Simulation summary

γ-lead(II) orthovanadate; DFT-HSE06; V/N 14.6 Å3/atom [experiment: volume 16.27 Å³/atom (diffraction)]
silver zinc indium selenide (AgZnInSe3) (Cm, #8); DFT-r2SCAN; V/N 26.2 Å3/atom
intermetallic Ca3YIn4 (Im-3m, #229); DFT-r2SCAN; V/N 27.7 Å3/atom
intermetallic MnFeCo6 (P4/mmm, #123); DFT-r2SCAN; V/N 11.3 Å3/atom
intermetallic ScTiRu2 (Fm-3m, #225); DFT-r2SCAN; V/N 15.2 Å3/atom
Ag3Cu3P2S8 (P1); r2SCANh; V/N 19.2 Å3/atom
disodium molybdate (Fd-3m, #227); DFT-r2SCAN; V/N 13.3 Å3/atom [experiment: volume 13.50 Å³/atom (298 K, diffraction)]
Fe8Al3 (R-3m); DFT-r2SCAN; V/N 12.2 Å3/atom
lead titanium nitride (PbTi3N2) (P63/mmc, #194); DFT-r2SCAN; V/N 13.2 Å3/atom
intermetallic MnPd2Ag (I4/mmm, #139); DFT-r2SCAN; V/N 15.5 Å3/atom
tantalum rhodium germanide (Ta2Rh3Ge) (P63/mmc, #194); DFT-r2SCAN; V/N 15.2 Å3/atom
MgV2O5 (Cmcm); DFT-r2SCAN; V/N 12.6 Å3/atom